At the DFT-r2SCAN level, Rh4Cr (I4/m, no. 87) (+1% uniaxial strain along [100]) shows a volume of 13.7 Å³/atom. According to DFT-r2SCAN, CuCs4Br3 (Cmmm, no. 65) has a volume of 49.3 Å³/atom. According to DFT-PBEsol, Bi2O3 (R-3c) has a volume of 15.9 Å³/atom. Experimentally, Bi2O3 (P-421c) has a volume of 16.88 Å³/atom (diffraction). At the DFT-HSE06 level, Mg5Y (P4/mmm) shows a volume of 24.4 Å³/atom. At the DFT-HSE06 level, TaNb3AsN3 (Pmm2) shows a volume of 12.3 Å³/atom. At the DFT (LDA) level, Sn2HfF8 (C2/m) shows a volume of 15.7 Å³/atom. According to SCAN, Al2InScN4 (R-3m, no. 166) (at 10 GPa) has a volume of 9.7 Å³/atom. At the DFT-r2SCAN level, Sc4C3 (I-43d, no. 220) shows a volume of 13.3 Å³/atom. According to MS-PBEl, TiGeTe (P4/nmm, no. 129) has a volume of 19.3 Å³/atom. According to r2SCAN+SOC, Nb2WTaC4 (P3m1, no. 156) has a volume of 11.2 Å³/atom. At the PET-OMat-S (machine-learned potential) level, ZrO2 (C2/m, no. 12) shows a volume of 15.2 Å³/atom. Experiment gives ZrO2 (P21/c) a volume of 11.72 Å³/atom (diffraction). According to DFT-r2SCAN, AlNaCs2Br5F (I4mm, no. 107) has a volume of 30.0 Å³/atom. According to DFT-r2SCAN, SnSi2 (I-4m2, no. 119) has a volume of 24.6 Å³/atom. According to MACE-MPA-0 (machine-learned potential), Al6Ga3Zr2Hf (Fmmm, no. 69) has a volume of 17.1 Å³/atom. According to DFT-HSE06, BiAuOTe (Cmme, no. 67) (at 3 GPa) has a volume of 20.9 Å³/atom. At the DFT-PBEsol level, pseudocubic Si3P4 (P-43m, no. 215) shows a volume of 18.2 Å³/atom. According to DFT-PBEsol, NiFe2 (Cmmm, no. 65) has a volume of 10.9 Å³/atom. At the PET-MAD-S 1.6 (machine-learned potential) level, La4Sc (R-3m) (at 2 GPa) shows a volume of 31.7 Å³/atom. At the vdW-DF-cx level, Y3O (R-3c, no. 167) shows a volume of 22.4 Å³/atom. According to DFT-r2SCAN, CuAuHg2 (P4/mmm, no. 123) has a volume of 18.1 Å³/atom. According to DFT (LDA), HfS (I4_1md, no. 109) has a volume of 16.3 Å³/atom. At the PET-OMAD-S+D3(BJ) (machine-learned potential) level, Zn2MgO3 (P3m1, no. 156) (at 10 GPa) shows a volume of 10.9 Å³/atom. At the SevenNet-0 (machine-learned potential) level, AlIn2ScN4 (Cmmm, no. 65) shows a volume of 11.7 Å³/atom. At the vdW-DF3-opt1 level, Cu3Au-type InPt3 shows a volume of 16.1 Å³/atom. When it is measured, the volume is 15.86 Å³/atom (diffraction).